First-principles data

Within r2SCAN+SOC, monoclinic K2AcSbSe4 (P2/m) (lattice parameters set to K2AcSbTe4 values) is found to have a computed smallest direct gap of 1.361 eV.
monoclinic Li2Mg2TlGaO6 (C2) (ε_biax = +1.5% in the (001) plane) was studied in DD-r2SCANH, where its computed smallest direct gap equals 4.471 eV.
Within r2SCAN-L, orthorhombic Ga2BAs2Sb (Imm2) is found to have a computed smallest direct gap of 1.042 eV.
Within HISS, trigonal ZrW2O8 (P-3m1) is found to have a computed smallest direct gap of 5.909 eV. Measurements on ZrW2O8 (P213) find a band gap of 4.0 eV.
Within r2SCAN0, tetragonal Cd4ZnSeTe4 (I-4m2) is found to have a computed smallest direct gap of 2.364 eV.
Within DFT (r2SCAN), Be2Zn3S4Se (I-4m2) (+2.4% shear strain between [100] and [001]) is found to have a computed smallest direct gap of 3.313 eV.
Within hybrid DFT (HSE06), rhombohedral Sc6InAlN8 (R3m) is found to have a computed smallest direct gap of 2.274 eV.
rhombohedral SnGeSeTe (R3m) (ε_biax = +3% in the (0001) plane) was studied in HISS, where its computed smallest direct gap equals 0.818 eV.
tetragonal K2HgSe2 (I4/mmm) was studied in evGW@r2SCAN, where its computed smallest direct gap equals 4.132 eV.
Within DFT (PBEsol), trigonal MgZn3S3Se (P3m1) is found to have a computed smallest direct gap of 1.608 eV.
rhombohedral KLaO2 (R3m) was studied in DFT (r2SCAN), where its computed smallest direct gap equals 4.543 eV.
Within hybrid DFT (HSE06), HgZn3O4 (P-4m2) is found to have a computed smallest direct gap of 1.062 eV and a hole mass (harmonic mean over directions) of 0.505 m_e.
ZnGaAsS (R3m) (+2.25% biaxial strain in the (0001) plane) was studied in DD-RSH-CAM, where its computed smallest direct gap equals 1.925 eV.
tetragonal Zn2SnSiAs4 (I-42m) (ε_biax = -1.6% in the (001) plane) was studied in HISS, where its computed smallest direct gap equals 1.284 eV, its energy relative to the unstrained cell equals 4.680 meV/atom and its mean in-plane stress, positive in tension equals -2.079 GPa.
Within rVV10, monoclinic SbNS2F6 (C2/m) (at p = 1 GPa) is found to have a computed smallest direct gap of 2.385 eV.
monoclinic NaScAs2O7 (C2) was studied in DD-RSH-CAM, where its computed smallest direct gap equals 8.205 eV.